Computed values

GGA-PBEsol run on Cr2Al3 (space group P4132), (001) surface, 9.7 Å film (remark: doubtful) finished: density of states within about 0.2 eV of the Fermi level = 0.764 states/eV per atom, spin polarisation near the Fermi level = 5.18 %, largest spin moment on one atom = 1.846 μB
HISS run on Cs2LiSb (space group #63), (010) facet, film 21.8 angstroms in thickness finished: calculated smallest direct gap = 0.699 eV
r²SCAN+rVV10 run on Ti3Ag2Al (space group #123) finished: volume = 17 Å³ per atom
r²SCAN+SOC run on Nb4AlC2P (space group #187) finished: energy of formation = -0.8 eV per atom
r²SCANh run on Cs2NaBiCl6 (space group #225), neutral chlorine-site vacancy (V_Cl), 30 atoms per supercell finished: calculated widest gap near the Fermi level = 2.101 eV, calculated gap between filled and empty levels = 1.667 eV, net spin moment of the cell = 1 μB, largest spin moment on one atom = 0.358 μB [observed: undoped Cs2NaBiCl6 (Fm-3m): optical gap 3.42 eV (UV-vis absorption)]
PBEsol+DMFT run on Sr2CoO2Cl2 (space group #139) finished: largest lasting moment of a d shell in the paramagnet = 2.856 μB, largest instantaneous moment of a d shell = 2.886 μB
r²SCAN+D3(BJ)-ATM run on Cu8Al (space group #139) finished: energy of formation = -0.1 eV per atom
r²SCAN run on MoAl5 (space group #182), germanium incorporated on the aluminum sublattice (Ge_Al) (site 2 of 3), 1 of 30 replaced finished: density of states within about 0.4 eV of the Fermi level = 0.193 states/eV per atom
vdW-DF-cx run on RuIrCo3 (space group #44), (010) facet, film 3.5 angstroms in thickness finished: net moment = 0.9 μB per atom
MACE-MPA-0 (machine-learned potential) run on Zr6AuSn (space group #200), neutral tin on the gold site (Sn_Au), 32-atom supercell, elemental reference states finished: defect formation energy = -0.1 eV
N12-SX run on FrScSe2 (space group P63/mmc), (11-20) surface, 8.0 Å film finished: electron affinity = 1.5 eV
HSE run on Pd3Ag2Sn (space group #65), (010) facet, film 12.3 angstroms in thickness (remark: doubtful: it includes the strain energy of another functional's geometry) finished: surface energy = 1.0 J/m²
WC run on Mg6Ga5N (space group #167) (remark: doubtful: it includes the strain energy of another functional's geometry) finished: energy of formation = -0.3 eV per atom
HSE run on Mo9NiSi6 (space group #5), neutral silicon on the molybdenum site (Si_Mo) (15-fold site), 32 atoms per supercell finished: density of states within about 0.4 eV of the Fermi level = 0.416 states/eV per atom
r²SCAN run on NaTaN2 (space group #122), (110) facet, film 3.8 angstroms in thickness finished: ionization potential = 4.1 eV
r²SCAN+D3(BJ) run on CuAsSe2 (space group #62), sheet, 2-layer finished: electron affinity = 4.6 eV
GGA-PBEsol run on Nb8Ru (space group I4/mmm), (101) surface, 12.3 Å film finished: surface energy = 2.8 J/m²
r²SCAN run on Sn11Si (space group #5) finished: volume = 30 Å³ per atom
r²SCAN run on Au4InSb3 (space group #65) (remark: doubtful: the k-mesh, or the interpolation on it, may be too coarse) finished: lattice constant a = 7.887 Å, lattice constant b = 11.42 Å, lattice constant c = 4.090 Å
r²SCAN+rVV10 run on ordered Ba0.25Sr0.5Ca0.25Te (space group #10), chlorine incorporated on the tellurium sublattice (Cl_Te) (next to 2 Ba, 1 Ca and 3 Sr), 1 of 16 replaced finished: substitution energy = -0.3 eV
MACE-MPA-0 (machine-learned potential) run on Ag3Cu4 (space group #139) finished: volume = 15 Å³ per atom
N12 run on TaFe2Ni9 (space group #123), neutral nickel-site vacancy (V_Ni) (site 2 of 4), 48 atoms per supercell finished: density of states within about 0.4 eV of the Fermi level = 0.859 states/eV per atom, spin polarisation near the Fermi level = -49.79 %, net spin moment of the cell = 35.7 μB, largest spin moment on one atom = 2.915 μB
GGA-PBEsol run on CaMoO4 (space group #141), niobium incorporated on the molybdenum sublattice (Nb_Mo), 1 of 6 replaced finished: calculated widest gap near the Fermi level = 3.672 eV, calculated gap between filled and empty levels = 0.046 eV [observed: undoped CaMoO4 (I41/a): band gap 3.87 eV (powder, optical band gap)]
SevenNet-0 (machine-learned potential) run on Zr4NiCu (space group #97), hafnium incorporated on the zirconium sublattice (Hf_Zr), 1 of 16 replaced finished: substitution energy = -0.1 eV
HSE06+D3(BJ) run on HfSnPtS2Se4 (space group #8) (remark: doubtful: it includes the strain energy of another functional's geometry) finished: energy of mixing from Sn2PtS2Se4 and Hf2PtS2Se4 in the Cm structure = 7.904 meV/atom
PET-OMat-S (machine-learned potential) run on CaZn6Ge2 (space group P4/mmm) finished: volume = 18 Å³ per atom
GGA-PBEsol run on Sr2MgPd3Ge4 (space group P-4m2), neutral Mg-on-Pd antisite (5-fold site), 30-atom cell finished: density of states within about 0.4 eV of the Fermi level = 0.468 states/eV per atom
HSE run on Ba2AgO2F (space group #166) finished: calculated band gap = 4.1 eV
GGA-PBEsol run on Mg4Co (space group #15), iron incorporated on the cobalt sublattice (Fe_Co), 1 of 6 replaced finished: lattice constant a = 7.851 Å, lattice constant b = 12.65 Å, lattice constant c = 5.138 Å, mean distance from the doped site to its 10 nearest neighbours = 2.636 Å, change in volume per atom = 0.111 %
MACE-MPA-0 (machine-learned potential) run on Sr2RuPt3Ge4 (space group #115), neutral platinum-site vacancy (V_Pt) (5-fold site), 30-atom supercell, elemental reference states finished: defect formation energy = 1.8 eV
r²SCAN run on RuPt (space group #166), (11-20) facet, film 8.1 angstroms in thickness finished: density of states within about 0.2 eV of the Fermi level = 1.530 states/eV per atom
HISS run on WSi2C3 (space group #44), (010) facet, film 4.8 angstroms in thickness (remark: doubtful) finished: work function = 5.6 eV